Calculated properties

[r2SCAN+rVV10] potassium germanium iodide (KGeI3) [R3c]: density = 4.01 g/cm³, energy above competing phases = 36 meV/atom, cohesive energy = 2.70 eV/atom
[DFT-PBE] LaCrGe3 [P63/mmc]: volume = 19.2 Å³ per atom [expt.: volume 19.20 Å³/atom (295 K, diffraction)]
[DFT-r2SCAN] FeSi2 [C2/m]: volume = 12.0 Å³ per atom [expt.: FeSi2 (P4/mmm): volume 12.47 Å³/atom (diffraction)]
[VASP (PBEsol)] Ge, doped with 10^19.8 cm⁻³ Ga, grown at 900 °C (remark: an upper limit): log10 of the compensating charge per cm³ = 12
[DFT-HSE06] SrBe2Si2O7 [Pmn21]: calculated band gap = 7.36 eV
[r2SCAN+rVV10] Li4Ba3As4(110) surface [Immm], another cut of the same face (remark: may be polar): surface energy = 0.94 J/m²
[our DFT code (r2SCAN)] silicon containing 10^20.3 gallium atoms per cm³, grown in a 10^−2 bar hydrogen atmosphere at 900 °C and then heat-treated at 675 °C (remark: in holes, at the solubility limit): log10 of the doping limit per cm³ = 20.09
[DFT-HSE06] zinc chromate (ZnCrO4) [Cmcm]: calculated band gap = 3.34 eV
[DFT-HSE06] SnBr2F2 [P4/mmm]: calculated band gap = 2.43 eV
[DFT-r2SCAN] Hg3Te2Br2 [I213]: formation energy = -0.43 eV per atom
[HSE (33% exact exchange)] SnSe with 10^18.55 sodium dopant atoms per cubic centimetre, synthesized at 300 °C with the anion share set to 1: acceptor level = 0.00300 eV
[DFT-PBE] NiAs-type IrSn: formation energy = -0.20 eV per atom
[r2SCAN+rVV10] AgSnSb2Te5 [P3m1]: exfoliation energy = 38.2 meV/Å², exfoliation energy without the dispersion term = 17.9 meV/Å²
[VASP (PBE, rigid bands)] CN|Si3|CH3 at −2.5% strain with 12×10¹² electrons per cm²: Stark shift of the gap = -14 meV, gate voltage = -2.23 V, capacitance-equivalent thickness = 1.76 nm
[DFT-PBE] H3CO–Si–NH–Si–F dimers at +1.5% strain: strain and crowding energy = -0.04 eV per dimer
[DFT-r2SCAN] Si3O5Br2 [I-4]: volume = 26.1 Å³ per atom
[DFT-r2SCAN] MgPdPt(100) surface [Cmmm]: work function = 4.51 eV
[r2SCAN+rVV10] InAlO3 [P63/mmc]: net magnetic moment = 0.00 μB per atom
[r2SCAN+rVV10] Cu2P2Cl [P21/c]: formation energy = -0.36 eV per atom
[DFT-HSE06] KInO2 [R-3m]: calculated least direct gap = 3.87 eV
[DFT-PBE] Li2MgPt [Fm-3m]: volume = 14.8 Å³ per atom
[DFT-r2SCAN] Ac6O8(O2) [P-1]: formation energy = -3.38 eV per atom
[DFT-HSE06] K2BeH4 [P21/m]: calculated least direct gap = 5.90 eV
[r2SCAN+rVV10] CoTh2N3 [Immm]: net magnetic moment = 0.00 μB per atom